LDA run on monoclinic W3Mo5 intermetallic (space group C2/m) finished: density of states N(E) averaged over approximately EF ± 0.2 eV = 0.529 states/eV per atom
r2SCAN run on ScTe (space group P63/mmc), -1.5% uniaxial strain along [11-20] finished: density of states N(E) averaged over approximately EF ± 0.2 eV = 0.559 states/eV per atom, strain energy Es = 1.181 meV atom⁻¹, uniaxial stress (tension positive) = -0.985 GPa
PBEsol run on orthorhombic NiCuAl intermetallic (space group Fmmm) finished: density of states N(E) averaged over approximately EF ± 0.2 eV = 0.445 states/eV per atom
r2SCAN run on trigonal NiZnInSb (nickel zinc indium antimonide) (space group P3m1) finished: density of states N(E) averaged over approximately EF ± 0.2 eV = 0.369 states/eV per atom, average Fermi velocity = 7.976 10⁵ m/s
optB88-vdW run on trigonal VS2 (vanadium sulfide) (space group P-3m1) finished: density of states N(E) averaged over approximately EF ± 0.2 eV = 0.780 states/eV per atom, average Fermi velocity = 2.913 10⁵ m/s, Hill shear modulus = 35.80 GPa, Hill-averaged Young's modulus = 86.84 GPa, stiffness matrix element C11 = 174.6 GPa, stiffness matrix element C12 = 31.32 GPa
rSCAN run on monoclinic CoPtNi2Si4 (cobalt platinum nickel silicide) (space group Pm), -1.2% isotropic strain within the (001) plane finished: density of states N(E) averaged over approximately EF ± 0.2 eV = 0.260 states/eV per atom
rVV10 run on monoclinic MoSn2Se6 (molybdenum tin selenide) (space group C2/m) (remark: not the ground state) finished: density of states N(E) averaged over approximately EF ± 0.2 eV = 0.498 states/eV per atom, spin polarization P close to the Fermi level = 30.04 %, maximum spin magnetic moment on a single atom = 0.565 μB
rSCAN run on cubic NbMoCo4 intermetallic (space group F-43m) finished: density of states N(E) averaged over approximately EF ± 0.2 eV = 1.694 states/eV per atom
WC run on tetragonal Li2VTe2 (lithium vanadium telluride) (space group P-4m2) finished: density of states N(E) averaged over approximately EF ± 0.2 eV = 0.518 states/eV per atom, spin polarization P close to the Fermi level = 99.98 %, maximum spin magnetic moment on a single atom = 2.521 μB
PBE+SOC run on B2 MgAg (space group Pm-3m) finished: density of states N(E) averaged over approximately EF ± 0.2 eV = 0.285 states/eV per atom, average Fermi velocity = 12.73 10⁵ m/s
LDA run on cubic Mn3SnC (manganese tin carbide) (space group Pm-3m), +2% isotropic strain within the (001) plane finished: density of states N(E) averaged over approximately EF ± 0.2 eV = 0.895 states/eV per atom, spin polarization P close to the Fermi level = -31.54 %, maximum spin magnetic moment on a single atom = 1.085 μB; vs experiment: unstrained Mn3SnC (cubic antiperovskite, Pm-3m): ordered moment = 2.4 μB (powder, for Mn, neutron diffraction)
PBEsol run on Ge3C (space group P-3m1) (remark: doubtful) finished: density of states N(E) averaged over approximately EF ± 0.2 eV = 0.132 states/eV per atom
AM05 run on VNbC2 (space group P-6m2), -4.5% biaxial strain in the (0001) plane, other dimensions held finished: density of states N(E) averaged over approximately EF ± 0.2 eV = 0.874 states/eV per atom, average Fermi velocity = 2.891 10⁵ m/s, maximum spin magnetic moment on a single atom = 0.000 μB
PBE+SOC run on B1 AgF (remark: doubtful) finished: density of states N(E) averaged over approximately EF ± 0.2 eV = 0.191 states/eV per atom
PBE run on RuRh (space group P2/m), on the lattice of RuCo finished: density of states N(E) averaged over approximately EF ± 0.2 eV = 0.925 states/eV per atom
MS2 run on Nb5CN4 (space group P-6m2) finished: density of states N(E) averaged over approximately EF ± 0.2 eV = 0.287 states/eV per atom